formula & symmetry & theory & result & measured \\
\hline
B1 C1 Li2 & No. 166 & r²SCAN & atomic volume 10.0 Å3/atom & - \\
zinc-blende cuprous bromide & - & HSE06 & atomic volume 23.5 Å3/atom & volume = 23.03 Å³/atom (diffraction) \\
Na4OI2 & I4/mmm & r²SCAN & atomic volume 24.5 Å3/atom & volume = 25.03 Å³/atom (diffraction) \\
KBiO2 & Cm & r²SCAN, of the electrons alone, at long wavelengths & n 2.136; optical anisotropy Δn 0.472 & - \\
UCo3B2 & P6/mmm & r²SCAN & calculated band gap 0.00 eV & - \\
shandite-type Ni3In2Se2 & - & r²SCAN+rVV10 & ρ 7.94 g/cc; decomposition energy ΔEd (compound minus competing phases) 0 meV atom⁻¹; atomization energy per atom 4.01 eV per atom; DOS(EF) 0.53 per eV per atom & - \\
S4 Sn1 Sr3 & No. 42 & HSE06 & calculated band gap 2.16 eV & - \\
Pt1 Si1 Th1 & No. 109 & r²SCAN & r2SCAN plasma frequency 3.02 eV; r2SCAN resistivity of a square wire of width 8 nm at room temperature 104.2 μΩ-cm; Ziman resistivity ρe-ph at T = 77 K (r²SCAN) 21.69 μΩ-cm; temperature coefficient of the phonon-limited resistivity at room temperature in r2SCAN 0.35 % per K; τ_Drude (300 K, r2SCAN) 4.9 fs; ρ_max/ρ_min over crystal directions 2.46 & - \\
CeCoSi & P-62m & r²SCAN & ρ 7.61 g/cc; decomposition energy ΔEd (compound minus competing phases) 102 meV atom⁻¹; atomization energy per atom 5.00 eV per atom; DOS(EF) 0.43 per eV per atom & - \\
O4 Pr4 Se1 Te1 & No. 123 & r²SCAN & atomic volume 21.1 Å3/atom & - \\
La1 O3 Sb1 & No. 107 & r²SCAN & ΔEf -2.42 eV per atom & - \\
Ir1 P2 Pd6 Pt9 & No. 8 & r²SCAN & ρ 16.39 g/cc; decomposition energy ΔEd (compound minus competing phases) 43 meV atom⁻¹; atomization energy per atom 5.17 eV per atom; DOS(EF) 0.98 per eV per atom & - \\
SrAl2Se4 & I422 & r²SCAN & ρ 4.01 g/cc; decomposition energy ΔEd (compound minus competing phases) 16 meV atom⁻¹; atomization energy per atom 4.19 eV per atom & - \\
Ti2O (dititanium oxide) & No. 166 & r²SCAN & ΔEf -1.84 eV per atom & - \\
NaAlSi3O8 & P-1 & HSE06 & ε_inf 2.28; lowest optical phonon frequency at Γ 60 1/cm; highest phonon frequency at Γ with the non-analytical term correction 1233 1/cm & - \\
Tl2CdAs2Te5 & R3m & HSE06 & calculated minimum direct energy gap 0.88 eV & - \\